DFT results

Na2KS3 [No. 38] by GLLB-SC → hole mass (harmonic mean over directions) 1.710 m_e
cubic strontium titanate [No. 221], uniaxially strained by +2.25% along [111] by DFT-PBE → volume 12.3 Å³/atom; vs observed: unstrained SrTiO3 (Pm-3m): volume = 11.91 Å³/atom (diffraction)
MoNb2CN2 [No. 156] by DFT-PBEsol → density of states within about 0.2 eV of the Fermi level 0.474 states/eV per atom
anti-CdCl2-type cesium oxide, ε_biax = -1.5% in the (0001) plane by PET-MAD-S 1.6 (machine-learned potential) (remark: doubtful: it relaxed to a cell whose proportions differ from the given one's by over 8%) → energy relative to the unstrained cell 0.711 meV/atom, mean in-plane stress, positive in tension -0.236 GPa